Simulation summary

At the PET-OMat-S (machine-learned potential) level, Ga2SeTe2 (space group Cm) shows a bulk modulus of 21 GPa. In the lab, Ga2SeTe2 (defect zincblende, aperiodic 2D vacancy structures, F-43m) shows a bulk modulus of 38 GPa (powder, 300 K, high-pressure X-ray diffraction in diamond anvil cell).

According to rigid-ion Morse (force field), CaSiO3 (space group Cmcm) has a bulk modulus of 211 GPa. Measurements on CaSiO3 (cubic perovskite, Pm-3m) find a bulk modulus of 232 GPa (extrapolated to zero pressure, with K' = 4.8, multiple-anvil P-V-T).

According to SevenNet-l3i5+D3(BJ) (machine-learned potential), ordered InTe0.5S2.5 (space group P1) has a bulk modulus of 25 GPa.

At the HSE06 level, Ba2NH (space group P-3m1) shows a bulk modulus of 33 GPa.

At the PBEsol level, Ag2HgSiSe3Te (space group Cm) shows a bulk modulus of 47 GPa.

At the PET-MAD-S 1.6 (machine-learned potential) level, NbPtPd4 (space group Cmmm) shows a bulk modulus of 180 GPa.

At the rVV10 level, In2Ga2SSe3 (space group P3m1) shows a bulk modulus of 30 GPa.

At the PET-OMat-S (machine-learned potential) level, In2GaAs2Sb (space group Pm) shows a bulk modulus of 46 GPa.

According to r2SCAN, Na6CrFeSi2C2O14 (space group Pm) (remark: not the ground state) has a bulk modulus of 80 GPa.

According to Stillinger-Weber (force field), CdZn2STe2 (space group P3m1) has a bulk modulus of 59 GPa.

According to MACE-MPA-0 (machine-learned potential), YSc2ZrSb2 (space group I4mm) has a bulk modulus of 74 GPa.

According to PET-OMat-S (machine-learned potential), Fe2Al (space group I41/amd) (remark: doubtful: the cell is unstable against strain in DFT) has a bulk modulus of 137 GPa.

According to MACE-MPA-0 (machine-learned potential), NbCrPt14 (space group P-1) has a bulk modulus of 248 GPa.

At the HSE06 level, ZrTiGe2O8 (space group I-4) shows a bulk modulus of 225 GPa.

According to PBEsol, CaAg2GeS4 (space group I222) has a bulk modulus of 49 GPa.

At the PET-MAD-S 1.6 (machine-learned potential) level, In2Au6SnSb (space group Pmm2) shows a bulk modulus of 82 GPa.

At the PET-OMAD-S (machine-learned potential) level, MgZnPt3Si (space group R3m) shows a bulk modulus of 168 GPa.

At the PBEsol level, VZn3Ga3 (space group R-3m) shows a bulk modulus of 106 GPa.

According to PBEsol, MgCdHg2S4 (space group I-42m) has a bulk modulus of 60 GPa.

According to PET-OMat-S (machine-learned potential), Ta8Pt (space group I4/mmm) has a bulk modulus of 200 GPa.

According to MACE-MPA-0 (machine-learned potential), BaMnN3 (space group Cmcm) (remark: doubtful: the cell is unstable against strain in DFT) has a bulk modulus of 73 GPa.

At the PET-OMat-S (machine-learned potential) level, Hf6PtTe2 (space group P-62m) shows a bulk modulus of 114 GPa.

At the PBEsol level, A-type Lu2O3 (space group P-3m1) shows a bulk modulus of 163 GPa. As measured, Lu2O3 (Ia-3) has a bulk modulus of 144 GPa (powder, equation of state).

At the MACE-MPA-0 (machine-learned potential) level, Co3AgCu2 (space group Pm) shows a bulk modulus of 131 GPa.

According to PBEsol, Ag4Au4Sn (space group Imm2) has a bulk modulus of 131 GPa.

According to SevenNet-l3i5 (machine-learned potential), Fe9AlGa2 (space group P-3m1) has a bulk modulus of 186 GPa.

At the PET-MAD-S 1.6 (machine-learned potential) level, MgSc4Zr (space group P4/mmm) shows a bulk modulus of 48 GPa.

According to r2SCAN, Rb2InGaAs2O (space group Cm) has a bulk modulus of 31 GPa.

At the EAM (force field) level, Ti2PtAl3 (space group P63/mmc) (remark: doubtful: it relaxed to a cell whose proportions differ from the given one's by over 8%) shows a bulk modulus of 99 GPa.

At the PBEsol level, MoNi2 (space group P6/mmm) shows a bulk modulus of 262 GPa.

According to PBEsol, Na3Ba3As2Bi (space group P-62m) has a bulk modulus of 31 GPa.

According to PET-OMAD-S (machine-learned potential), Mg5Rh6Bi (space group Cmmm) has a bulk modulus of 128 GPa.